Simulation summary

HSE06@PBE gives YTaO4 in P-4m2 (pressure: 3 GPa) a calculated lowest direct band-gap energy E_dir of 4.793 eV. Measurements on YTaO4 (C2/c) at ambient pressure find a band gap of 5.0 eV (transmittance).
HSE06@PBE gives Rb2PdC2 in P-3m1 a calculated lowest direct band-gap energy E_dir of 2.524 eV. In experiments on it, the smallest direct gap is 2.77 eV (powder, diffuse reflectance).
PBE gives ScInGa2O6 in R3 ((0001) plane strained biaxially by +3%, remaining dimensions unchanged) a calculated lowest direct band-gap energy E_dir of 2.091 eV.
HSE06@PBE predicts that ordered Ga0.8Al0.2P0.2As0.8 in Cm has a calculated lowest direct band-gap energy E_dir of 1.814 eV.